Simulation summary

Compound, Symmetry, Case, Theory, Remark, Result, experiment
trigonal Cr₄Zn₂CAs, P3̄m1, -, DFT-LDA, -, net magnetization 0.1 Bohr magnetons per atom, -
PbCd2HgSe4, Ama2, -, PET-OMat-S (machine-learned potential), -, formation enthalpy -0.4 eV atom⁻¹, -
tetragonal Al₅H₉, I4mm, -, r2SCAN+D3(BJ), -, directional harmonic mean hole mass ⟨1/mh*⟩⁻¹ 1.113 m₀; 50th-percentile optical transition energy 5.157 eV, -
orthorhombic WTi₃O₈, Immm, -, HSE06 hybrid DFT, -, net magnetization 0.2 Bohr magnetons per atom, -
N, Cmcm, at 1.5 GPa, r2SCAN+D3(BJ), -, me* 1.69 m₀, -
orthorhombic BeCu₂SiSe₄, Pmm2, -, BEEF-vdW, doubtful: the gap is so narrow that the bands may be crossed or inverted, computed bandgap 0.1 eV, -
PbS, I4/mmm, -, HSEsol, -, computed bandgap 0.8 eV, "PbS (Fm-3m): band gap 0.41 eV (powder, diffuse reflectance)"
monoclinic Na₅NpO₆, C2/m, ε_biax = +2.25% in the (100) plane, HSE06 hybrid DFT, -, computed minimum direct energy gap 3.286 eV, -
orthorhombic ordered Mg₀.₂₅Cd₀.₇₅Se₀.₇₅Te₀.₂₅, Amm2, -, r2SCAN meta-GGA, -, me* 0.13 m₀, -
D022 NbAl₃, I4/mmm, ε_biax = -2% in the (110) plane, GGA-PBEsol, -, atomic volume 15 Å^3/atom, -
monoclinic Ta₃SBr₇, Cm, uniaxial strain ∥ [010]: -1.5%, HSE12, -, E_onset (α = 10 μm⁻¹) 1.980 eV; optical reflectance for 589 nm light 25.50 %; refractive index at 589 nm 2.750; optical extinction coefficient at a wavelength of 589 nm 0.838; refractive index at 193 nm 2.297; optical extinction coefficient at a wavelength of 193 nm 0.808, -
monoclinic NbMo₄, C2/m, -, GGA-PBEsol, -, electronic density of states near the Fermi level (within about 0.2 eV) 0.525 states/eV per atom, -